- karrooite (Ti2MgO5) (Cmcm): GGA-PBE volume 11.6 Å³/atom; vs experiment: volume = 11.37 Å³/atom (diffraction)
- HfCu2O4 (I4_1/a): r²SCAN net magnetic moment 0.00 μB/atom
- AlP3O9 (Pnma): r2SCAN+rVV10 density 2.22 g/cm³, energy above competing phases 32 meV/atom, cohesive energy 5.64 eV/atom; vs experiment: AlP3O9 (tetragonal): density = 2.78 g/cm³
- CrLa2O2Br4 (P-1): r2SCAN+U net magnetic moment 0.00 μB/atom